Computed values

- CaMg2H6 (P4/mmm), under biaxial strain of +2.4% in the (110) plane: DD-RSH-CAM theoretical smallest direct gap 4.618 eV
- RbSrSb (P4/nmm): HLE17 theoretical smallest direct gap 1.939 eV
- stannite Cu2HgSiTe4 (I-42m), +2% biaxial strain in the (110) plane: HISS+SOC theoretical smallest direct gap 0.876 eV, energy relative to the unstrained cell 7.141 meV/atom, mean in-plane stress, positive in tension 2.014 GPa
- Sc2Ga3N5 (Imm2): optB88-vdW theoretical smallest direct gap 2.615 eV
- InGa2P2Sb (Cm): HISS theoretical smallest direct gap 1.519 eV
- K2TaNbO6 (Imm2), under biaxial strain of -1% in the (010) plane: DFT (PBEsol) (remark: doubtful: the cell's symmetry or starting geometry may have kept it from a lower structure) theoretical smallest direct gap 1.810 eV
- B20 iron monosilicide, under biaxial strain of +1% in the (001) plane: hybrid DFT (HSE06) theoretical smallest direct gap 1.517 eV, energy relative to the unstrained cell 3.294 meV/atom, mean in-plane stress, positive in tension 5.116 GPa [measured: unstrained FeSi (P213): smallest direct gap = 0.08 eV (single crystal, 4.2 K, infrared reflectivity and THz spectroscopy)]
- LaInTe2 (R3m), +2% uniaxial strain along [11-20], other dimensions held: hybrid DFT (HSE06) theoretical smallest direct gap 2.041 eV
- magnesium nitride (P6_3/mmc), under biaxial strain of -2.25% in the (0001) plane: hybrid DFT (HSE06) theoretical smallest direct gap 2.610 eV, energy relative to the unstrained cell 12.48 meV/atom, mean in-plane stress, positive in tension -7.468 GPa [measured: unstrained Mg3N2 (anti-bixbyite, Ia-3): band gap = 2.8 eV]
- Cd2Hg2ZnS5 (R3m): HISS theoretical smallest direct gap 1.598 eV
- SiGe9 (I-4m2), uniaxially strained by -0.8% along [110]: hybrid DFT (HSE06) theoretical smallest direct gap 0.975 eV, energy relative to the unstrained cell 0.480 meV/atom, uniaxial stress, positive in tension -0.853 GPa
- cuprite (cuprous oxide), shear strain of +1.5% between the [110] and [001] directions: DFT (r2SCAN) theoretical smallest direct gap 0.782 eV [measured: unstrained Cu2O (Pn-3m): band gap = 2.17 eV]
- YScIn2N4 (I-4m2), under biaxial strain of +4.5% in the (001) plane: B1WC theoretical smallest direct gap 2.425 eV
- MgSnN2 (I-42d), -2% uniaxial strain along [100]: DFT (r2SCAN) theoretical smallest direct gap 1.466 eV [measured: unstrained MgSnN2 (alloy, Fm-3m): band gap = 2.3 eV]
- MgHg4Te5 (I-4m2): BLYP+D3(BJ) theoretical smallest direct gap 0.222 eV
- Hf3Ge3N8 (R-3m), +3% biaxial strain parallel to (11-20), zero out-of-plane strain: optB86b-vdW theoretical smallest direct gap 1.450 eV